Calculations on CdF$_3$Na (Pm$\bar{3}$m) with PBEsol+D3(BJ) yield a mean atomic volume of 16.2 Å³/atom.
Calculations on AsCsI$_6$Li$_2$ (R$\bar{3}$) with DFT-r2SCAN yield a mean atomic volume of 43.5 Å³/atom.
Calculations on rock salt LaN (under 6 GPa) with revPBE0 (remark: doubtful: the result may have an error that comes from the set-up or the analysis) yield a mean atomic volume of 18.0 Å³/atom. In experiments on LaN (Fm-3m) at ambient pressure, the volume is 18.50 Å³/atom (diffraction).
With MEAM (force field), we obtain for L21-AlNi$_2$Ti (+0.8% isotropic strain within the (001) plane) a mean atomic volume of 12.2 Å³/atom.
Calculations on NiSi (P21/c) with SOGGA yield a mean atomic volume of 11.3 Å³/atom. Experiment gives NiSi (Pnma) a volume of 12.10 Å³/atom (diffraction).
Calculations on Ag$_2$HgSSiTe$_3$ (Cm) with DFT-HSE06 yield a mean atomic volume of 29.8 Å³/atom.
With DFT-PBEsol, we obtain for Ni$_3$Si$_4$Ti$_2$ (P$\bar{3}$m1) a mean atomic volume of 13.9 Å³/atom.
Calculations on CN$_4$Si$_2$ (Aea2) (ε_[010] = -1%, uniaxial) with DFT-HSE06 yield a mean atomic volume of 13.2 Å³/atom.
Calculations on C7H3F2N (P21/m) (at 3 GPa) with r²SCAN+D3(BJ) yield a mean atomic volume of 9.7 Å³/atom. Experimentally, C7H3F2N (P21/m) at ambient pressure has a volume of 11.80 Å³/atom (172 K, diffraction).
With SevenNet-l3i5 (machine-learned potential), we obtain for BiO$_4$Ta (Cmc2$_1$) a mean atomic volume of 14.6 Å³/atom. Measurements on BiO4Ta (Pnna) find a volume of 13.72 Å³/atom (diffraction).
With DFT-r2SCAN, we obtain for AuF$_6$Rb$_2$Tl (Fm$\bar{3}$m) a mean atomic volume of 18.8 Å³/atom.
With DFT-r2SCAN, we obtain for MnCo2InN (P4/mmm) (-0.8% uniaxial strain along [001]) (remark: doubtful) a mean atomic volume of 11.8 Å³/atom.
Calculations on C3Si (Pmma) (+3% biaxial strain in the (001) plane) with DFT (LDA) yield a mean atomic volume of 8.3 Å³/atom.
With DFT-HSE06, we obtain for Cd$_3$Ru$_2$Y (P6/mmm) (under 20 GPa) a mean atomic volume of 17.5 Å³/atom.
With DFT-PBEsol, we obtain for RuGe (Pnma) a mean atomic volume of 14.5 Å³/atom.
Calculations on BiO$_5$Tl$_2$ (C2/c) (ε_[100] = -2.25%, uniaxial) with DFT-r2SCAN yield a mean atomic volume of 15.2 Å³/atom.
With MACE-MPA-0 (machine-learned potential), we obtain for Cl$_{10}$KLiSn$_4$ (I422) a mean atomic volume of 29.0 Å³/atom.
Calculations on InTe (Fm$\bar{3}$m) with DFT-r2SCAN yield a mean atomic volume of 30.2 Å³/atom. As measured, it has a volume of 29.22 Å³/atom (diffraction).
Calculations on GaHf$_4$N$_2$Tl (P$\bar{6}$m2) with PET-OMat-S (machine-learned potential) yield a mean atomic volume of 16.4 Å³/atom.
Calculations on GaNbZr (I4/mmm) with PET-OMAD-S (machine-learned potential) yield a mean atomic volume of 18.5 Å³/atom.
With DFT-r2SCAN, we obtain for LiNbPt2 (P4/mmm) a mean atomic volume of 14.4 Å³/atom.
With HSE06+D3, we obtain for AtI$_3$Si (Pmn2$_1$) a mean atomic volume of 48.9 Å³/atom.
Calculations on MoPdTe$_4$ (P2$_1$/c) with mBEEF yield a mean atomic volume of 23.4 Å³/atom.
With r²SCAN+D3(BJ), we obtain for O$_3$S (P$\bar{4}$2$_1$c) a mean atomic volume of 13.0 Å³/atom. In the lab, O3S (Pna21) shows a volume of 14.49 Å³/atom (diffraction).
Calculations on Al$_6$BN$_8$Sc (P3m1) with SevenNet-l3i5 (machine-learned potential) yield a mean atomic volume of 10.6 Å³/atom.
Calculations on chalcostibite CuS$_2$Sb with MACE-MPA-0+D3(BJ) (machine-learned potential) yield a mean atomic volume of 20.2 Å³/atom. In experiments on CuS2Sb (Pnma), the volume is 20.70 Å³/atom (diffraction).
Calculations on B2 IrAl (Pm-3m) (at 8 GPa) with revTPSS yield a mean atomic volume of 13.0 Å³/atom.
Calculations on Ge6Se5Te (C2/m) (-1% uniaxial strain along [010]) with BEEF-vdW yield a mean atomic volume of 25.2 Å³/atom.
Calculations on Cu2HgSiSeTe3 (P1) with DFT-PBEsol yield a mean atomic volume of 26.4 Å³/atom.
Calculations on Au$_2$Pd$_3$Ti (Cmmm) with EAM (force field) yield a mean atomic volume of 16.2 Å³/atom.
Calculations on S$_2$Se$_2$Te$_2$Zr$_3$ (P$\bar{3}$m1) (P$\bar{3}$m1 ordering, 0% unlike pairs) with r²SCAN+D3(BJ) yield a mean atomic volume of 26.3 Å³/atom.
With HSE06+D3, we obtain for C$_3$H$_5$N$_9$ (P$\bar{1}$) (-2% isotropic strain within the (001) plane) a mean atomic volume of 9.6 Å³/atom. In experiments on unstrained C3H5N9 (P-1), the volume is 9.92 Å³/atom (150 K, diffraction).